First-principles data

optB88-vdW predicts that ordered In0.2Ga0.8P(010) (space group Cm, no. 8) (d_slab = 7.8 Å) has a CBM depth below vacuum of 4.24 eV.
LDA predicts that the (11-20) surface of HfSe (space group P-6m2) (7.0 Å film) (remark: doubtful) has a N(E) within ~0.2 eV of EF of 0.508 states/eV per atom.
HSE06 predicts that In2CS (space group R3m, no. 160) has a theoretical smallest direct gap of 0.300 eV.
PET-OMAD-S (machine-learned potential) gives Hf3S3Te2Se (space group C2/m, no. 12) (remark: doubtful: it includes the strain energy of another functional's geometry) an enthalpy of mixing ΔH_mix from the P-3m1 end members HfSSe and HfSTe of 0.863 meV per atom.
PBEsol predicts that Ge2Sb2Se2Te3 (space group Cm) has a volume of 28.2 Å^3/atom.
HSE06@PBE gives fluorite SrF2(110) (d_slab = 8.0 Å) a theoretical smallest direct gap of 7.564 eV.
PBE gives ordered Sn0.25Ge0.75 (space group P63mc, no. 186) a length of lattice vector a of 4.230 angstrom and a c lattice constant of 13.89 angstrom.
PBEsol gives a neutral missing aluminum atom in ordered Ga1.5Al0.5O3 (space group R3, no. 146) (40-atom supercell) a net magnetic moment of the simulation cell (spin only) of 3 Bohr magnetons and a maximum site-projected spin moment of 0.335 Bohr magnetons.
r2SCAN predicts that a lead substitutional on indium (site 3 of 3) in In3Ga2AlSb6 (space group P3m1, no. 156) (substitution level 1/9) has a length of lattice vector a of 4.517 angstrom, a c lattice constant of 22.10 angstrom, a mean dopant-site bond length (CN = 4) of 2.923 angstrom and a volume change per atom of 1.168 %.
r2SCAN gives Ti2TaVGe4Si4 (space group C222, no. 21) a N(E) within ~0.4 eV of EF of 0.321 states/eV per atom and an enthalpy of mixing ΔH_mix from the F222 end members TiTaGe2Si2 and TiVGe2Si2 of 2.201 meV per atom.
HSE06@PBE predicts that ordered Sn0.5Si0.5O2 (space group P2, no. 3) has a theoretical width of the largest electronic gap close to EF of 4.489 eV and a theoretical ε(lowest unoccupied) − ε(highest occupied) of 4.489 eV.
rev-vdW-DF2 gives ordered SnS1.5Se0.5 (space group Pm, no. 6) a volume of 24.2 Å^3/atom.
PBE gives the (001) surface of monoclinic AlNbO4 (space group C2/m) (12.4 Å film) a CBM depth below vacuum of 3.57 eV.
rSCAN gives a platinum substitutional on ruthenium (site 3 of 5) in ReRu (space group P3m1, no. 156) (20% Pt-doped) a N(E) within ~0.4 eV of EF of 0.779 states/eV per atom.
PBEsol predicts that LiTaO3 (space group R-3c, no. 167) has a volume of 10.6 Å^3/atom. Experimentally, LiTaO3 (R3c) has a volume of 10.56 Å³/atom (diffraction).
LDA gives BaPtP (space group P213, no. 198) a N(E) within ~0.4 eV of EF of 0.402 states/eV per atom.